Computed values

With PBE, we obtain for Ba10InAl10Sb (Pmm2) an electronic DOS in a window of about ±0.4 eV centered on the Fermi energy of 0.498 states/eV per atom.
With PBE, we obtain for Pb3PSb (P2) (Pmm2 order) an electronic DOS in a window of about ±0.4 eV centered on the Fermi energy of 0.357 states/eV per atom.
Calculations on RbPbI2Br (P4/mmm) (P = 2 GPa) with PBE+D3 yield a hole effective mass mh* harmonically averaged over directions of 0.068 mₑ.
With PBEsol, we obtain for MnVC2 (P-6m2) an electronic DOS in a window of about ±0.2 eV centered on the Fermi energy of 0.335 states/eV per atom.
With PBE, we obtain for HfTiO4 (Pmn21) (at 20 GPa) a CBM effective mass of 1.43 mₑ.
With PBEsol, we obtain for wurtzite AlSb (P63mc) (-4.5% isotropic strain within the (0001) plane) (remark: without LO-TO splitting) a highest phonon wavenumber at q = 0 (without LO–TO splitting) of 340 1/cm. In the lab, unstrained AlSb (F-43m) shows a highest zone-centre phonon of 319 cm⁻¹ (infrared reststrahlen reflectivity).
Calculations on calcite CaCO3 (R-3c) with HSE06@PBE yield a calculated band gap Eg of 7.22 eV.
Calculations on Pb2BiTaO6 (I4/m) with LDA yield a CBM effective mass of 0.38 mₑ.
Calculations on EuZrF6 (Cmme) with PBE+U yield a unit-cell edge length a of 7.674 Å, a cell length b of 11.04 Å and a cell parameter along the c axis of 5.430 Å.
Calculations on an ultrathin sheet of HgGaSSe with BLYP yield an electronic DOS in a window of about ±0.2 eV centered on the Fermi energy of 0.577 states/eV per atom.
Calculations on ZrO2 (P42/nmc) (+1.2% uniaxial deformation along [110]) with LDA yield a CBM effective mass of 0.72 mₑ.
With PBE, we obtain for Cd2STe (R3m) (ε = +3% along [1-100], all other strain components zero) a strain energy of 5.417 meV atom⁻¹ and a uniaxial stress (tension positive) of 1.795 GPa.
Calculations on Cu (Fm-3m) with PBE yield an electronic DOS in a window of about ±0.2 eV centered on the Fermi energy of 0.305 states/eV per atom, an average Fermi velocity of 10.89 10⁵ m/s, a GH of 50.30 GPa, an E_Hill of 134.8 GPa, an elastic tensor component C11 of 175.1 GPa and an elastic tensor component C12 of 123.2 GPa. When it is measured, the shear modulus is 48.3 GPa (293 K, isotropic aggregate), the Young's modulus is 117 GPa (bulk material), the C11 is 168.4 GPa (fcc) and the C12 is 121.4 GPa (single crystal, 300 K).
Calculations on InGaNSb (P3m1) ((0001) biaxial strain, ε∥ = +1%, ε⊥ = 0) with LDA (remark: doubtful) yield an average Fermi velocity of 4.188 10⁵ m/s.
With r²SCAN, we obtain for Ba2SrPbHf4O12 (I4/mmm) (-1.6% uniaxial deformation along [100]) a cell parameter along the c axis of 16.59 Å, a calculated density of 8.711 g/cm3, a mean NN distance of 2.224 Å, a minimum first-shell distance around Ba of 2.879 Å, a maximum distance from Ba to its first-shell neighbors of 2.954 Å and a ⟨ε⊥⟩ of 0.431 %.
With PET-OMat-S (machine-learned potential), we obtain for Pb3SSeTe (I4mm) an average volume per atom of 31.3 Å3/atom.
With PBE, we obtain for TiMoRu2 (P4/mmm) (remark: without LO-TO splitting) a highest phonon wavenumber at q = 0 (without LO–TO splitting) of 275 1/cm.
Calculations on cubic GaSb with optB88-vdW (remark: without LO-TO splitting) yield a highest phonon wavenumber at q = 0 (without LO–TO splitting) of 215 1/cm. In experiments on GaSb (F-43m), the highest zone-centre phonon is 226 cm⁻¹ (by Raman scattering, on a bulk sample).
With PBEsol, we obtain for Bi2TiAlO6 (P4/mmm) (P = 3 GPa) a calculated band gap Eg of 0.00 eV.
With PBEsol, we obtain for CoMnCTe (Pmn21) a ΔEf of 0.20 eV per atom.
Calculations on Ta2S5 (I4/mmm) with revPBE (remark: doubtful: it includes the strain energy of another functional's geometry) yield an energy relative to the C2/m phase of 158.4 meV atom⁻¹.
Calculations on Ti2Co2GeSi (P-6) (+1.5% uniaxial strain along [0001]) with PBEsol yield an average volume per atom of 13.0 Å3/atom.
With LDA, we obtain for BiGaO2Te (I4mm) an average volume per atom of 16.8 Å3/atom.
With HSE06@PBE, we obtain for KLaSn2O6 (P4/mmm) (+2% uniaxial strain along [001]) a calculated minimum vertical band gap of 3.473 eV.
With PBEsol, we obtain for Cs4SnPBr3 (P-6m2) (remark: doubtful) an electronic DOS in a window of about ±0.2 eV centered on the Fermi energy of 0.200 states/eV per atom.
Calculations on ZB InP with r²SCAN (remark: doubtful) yield an orientationally averaged electronic relative permittivity εr,∞ of 9.729 and a n_avg (long-wavelength limit, mean over directions) of 3.119. As measured, it has an electronic permittivity of 9.6 (300 K) and a refractive index of 3.37.
With MACE-MPA-0 (machine-learned potential), we obtain for Ga2Al2PAs3 (Cm) (-1% uniaxial deformation along [100]) a strain energy of 0.871 meV atom⁻¹ and a uniaxial stress (tension positive) of -1.219 GPa.
Calculations on MgZnO2 (P3m1) with PBE yield a CBM effective mass of 0.26 mₑ.
Calculations on Cr4GaSe8 (F-43m) with r²SCAN (remark: doubtful: it includes the strain energy of another functional's geometry) yield a ΔEf of -0.48 eV per atom.
Calculations on Ta (Fm-3m) with revTPSS (remark: doubtful: the cell is unstable against strain in DFT) yield an elastic tensor component C11 of 117.2 GPa, an elastic tensor component C12 of 246.9 GPa and an elastic tensor component C44 of 68.18 GPa.
Calculations on CoNi2Si6 (Immm) (+2% uniaxial deformation along [010]) with PBEsol yield an electronic DOS in a window of about ±0.2 eV centered on the Fermi energy of 0.150 states/eV per atom, a strain energy of 1.811 meV atom⁻¹ and a uniaxial stress (tension positive) of 2.492 GPa.
Calculations on Cu2GaAlO4 (P-3m1) (-3% isotropic strain within the (0001) plane) with HSE06 yield a calculated minimum vertical band gap of 3.817 eV.